Simulation summary

We ran r²SCAN on Ba15 Ni2 P2 [Immm] and found that its formation enthalpy is -0.22 eV per atom.
In the lab, Ni2Si (orthorhombic, Pnma) shows a formation enthalpy of -34.1 kcal/mol (298 K). We ran r²SCAN on dinickel silicide [C2/m] (spin polarization neglected) and found that its formation enthalpy is -0.50 eV per atom.
We ran LDA on Sc2Zr3Co13 [P3m1] and found that its formation enthalpy is -0.33 eV per atom.
We ran PBE on Sr2Pt [Pca21] and found that its formation enthalpy is -0.67 eV per atom.
When Na2LiCuS2 [P-42m] is calculated with r²SCAN+rVV10, the formation enthalpy is -0.97 eV per atom.
We ran r²SCAN on Rb1 Te4 Tl3 [C2] and found that its formation enthalpy is -0.47 eV per atom.
When PuNb2O6 [Pmc21] is calculated with r²SCAN, the formation enthalpy is -3.07 eV per atom.
We ran r²SCAN on ZrPd4Cd3 [Im-3m] and found that its formation enthalpy is -0.46 eV per atom.
When SrCd [Pm-3m] is calculated with r²SCAN, the formation enthalpy is -0.34 eV per atom.
We ran r²SCAN on Hf1 O9 Rb2 Zr3 [R-3m] and found that its formation enthalpy is -3.29 eV per atom.
Measurements on CaTaN2 (R-3m) find a formation enthalpy of -643.7 kJ/mol (powder, high-temperature oxide melt drop solution calorimetry). We ran r²SCAN on CaTaN2 [P63/mmc] and found that its formation enthalpy is -1.38 eV per atom.
When Lu4 Pb1 Rb1 Te4 [R-3m] is calculated with r²SCAN, the formation enthalpy is -1.28 eV per atom.
We ran r²SCAN on Rb2K2IrO4 [C2/m] and found that its formation enthalpy is -1.37 eV per atom.
When Mg1 Mn1 O5 P1 [C2/c] is calculated with r²SCAN, the formation enthalpy is -2.53 eV per atom.
We ran r²SCAN on F6 Pb1 Ti1 [Fm-3m] and found that its formation enthalpy is -3.27 eV per atom.
We ran r²SCAN+rVV10 on F3 Fe1 Rb1 [C2/m] and found that its formation enthalpy is -2.69 eV per atom.
We ran r²SCAN+rVV10 on Ag1 Ca1 N1 [Fddd] and found that its formation enthalpy is -0.42 eV per atom.
We ran PBE on O2 Pt1 Rb2 [Immm] and found that its formation enthalpy is -0.96 eV per atom.
When Cr1 F6 V2 [P2_1/c] is calculated with r²SCAN+U+rVV10, the formation enthalpy is -2.87 eV per atom.
We ran r²SCAN on Ga2 N3 Ti5 [R-3m] and found that its formation enthalpy is -1.44 eV per atom.
We ran r²SCAN on Fe1 K1 P1 [P4/nmm] and found that its formation enthalpy is -0.45 eV per atom.
We ran r²SCAN on CoCr3S6 [R-3] and found that its formation enthalpy is -0.87 eV per atom.
We ran r²SCAN on CZSiS [Pc] and found that its formation enthalpy is -0.68 eV per atom.
Experimentally, MnO (cubic, Fm-3m) has a formation enthalpy of -385 kJ/mol (298 K). We ran r²SCANh on manganous oxide [I-4m2] and found that its formation enthalpy is -2.02 eV per atom.